Task: estimate the GGA-PBE result for KNiS2 (C2/c).
Answer: lattice constant a 6.874 Å, lattice constant b 10.80 Å, lattice constant c 5.528 Å, density 2.841 g/cm³, mean distance to the nearest neighbour 2.444 Å and β of the conventional cell 112.7 °

Q: What does PBE+rVV10L give for the tetragonal silver thiogallate(110) surface (film thickness 7.9 Å)?
A: The ionization potential is 5.94 eV.

Task: estimate the GGA-PBEsol result for a (100) slab of magnesium iron fluoride MgFeF4 (No. 65) (film thickness 13.3 Å).
Answer: electron affinity 5.41 eV

When CuInSe2 (I-42d) is measured, the volume is 24.30 Å³/atom (293 K, diffraction).
Task: estimate the GGA-PBE result for copper indium diselenide (No. 160).
Answer: volume 25.4 Å³/atom

Q: What does r²SCAN give for a (10-11) slab of tantalum niobium carbide Ta2NbC3 (No. 189) (film thickness 7.5 Å)?
A: The work function is 4.81 eV.

Q: What does SevenNet-l3i5 (machine-learned potential) give for Co2NiSi6 (I4/mmm)?
A: The volume is 12.9 Å³/atom.

Task: estimate the GGA-PBE result for the (100) surface of LaRhGe3 (I4mm) (8.9 Å film) (remark: doubtful).
Answer: density of states within about 0.2 eV of the Fermi level 0.475 states/eV per atom

Task: estimate the RPBE+D3 result for defect chalcopyrite Al2CdTe4 (No. 82).
Answer: calculated band gap 1.79 eV